How well do first-principles methods describe LaAsTe (Pnma)?

### Volume
| source | value | notes |
|---|---|---|
| r2SCAN+D4 | 28.57 Å³/atom | calculated |
| PET-MAD-S 1.6 (machine-learned potential) | 29.52 Å³/atom | calculated |
| MS-PBEl | 28.89 Å³/atom | calculated |
| r²SCAN | 28.92 Å³/atom | calculated |
| PBEsol | 27.47 Å³/atom | calculated |
| MACE-MPA-0 (machine-learned potential) | 28.98 Å³/atom | calculated |
| PET-OMat-S (machine-learned potential) | 28.91 Å³/atom | calculated |
| rev-vdW-DF2 | 28.3 Å³/atom | calculated |
| r2SCANh | 28.82 Å³/atom | calculated |
| PET-OMat-S+D3(BJ) (machine-learned potential) | 27.66 Å³/atom | calculated |
| r2SCAN+rVV10 | 28.46 Å³/atom | calculated |
| HSE06 | 28.43 Å³/atom | calculated |
| PBE | 28.82 Å³/atom | calculated |
| expt. | 28.05 Å³/atom | 153 K, diffraction |